DFT results

crystal & symmetry & system & functional & result & measured \\
\hline
AlGa₄InSb₆ & P3m1, no. 156 & -1.5% uniaxial strain parallel to [11-20] & HSE & calculated smallest valence-to-conduction band gap at the same k-point 0.446 eV; elastic strain energy 1.825 meV per atom; tension-positive uniaxial stress -1.307 GPa & - \\
chalcopyrite zinc germanium diphosphide & - & +2.4% biaxial strain parallel to (001) & v2-sregTM & calculated smallest valence-to-conduction band gap at the same k-point 1.177 eV & unstrained ZnGeP2 (chalcopyrite, I-42d): smallest direct gap = 2.34 eV (298 K, at Gamma) \\
MgB2GeN4 & I-42m & +2.4% uniaxial strain along [100] & LDA & calculated smallest valence-to-conduction band gap at the same k-point 3.138 eV & - \\
Pb₂HfSiO₈ & I-4m2, no. 119 & - & RS-DDH & calculated smallest valence-to-conduction band gap at the same k-point 2.647 eV & - \\
KFrBr₂ & R-3m, no. 166 & - & HSE & calculated smallest valence-to-conduction band gap at the same k-point 5.073 eV & - \\
CuGa3P2Se2 & P-4m2 & - & LAK & calculated smallest valence-to-conduction band gap at the same k-point 1.212 eV & - \\
BiMgO₃ & R-3, no. 148 & - & r²SCAN & calculated smallest valence-to-conduction band gap at the same k-point 1.480 eV & - \\
SnSr₆S₈ & Fm-3m, no. 225 & at the lattice parameters of Ca₆SnS₈ & TM & calculated smallest valence-to-conduction band gap at the same k-point 1.127 eV & - \\
BeCdSSe & Pmn2₁, no. 31 & - & GGA-PBEsol & calculated smallest valence-to-conduction band gap at the same k-point 1.937 eV & - \\
InRbSe & Cmcm, no. 63 & - & r2SCANh & calculated smallest valence-to-conduction band gap at the same k-point 0.593 eV & - \\
C & Fd-3m & -3% biaxial strain in the (110) plane & HSEsol & calculated smallest valence-to-conduction band gap at the same k-point 6.527 eV & unstrained C (diamond, Fd-3m): smallest direct gap = 7.3 eV (298 K) \\
trigonal lithium metaniobate & - & +2% biaxial strain parallel to (0001) & GGA-PBEsol & calculated smallest valence-to-conduction band gap at the same k-point 3.480 eV & unstrained LiNbO3 (R3c): smallest direct gap = 4.12 eV (optical absorption) \\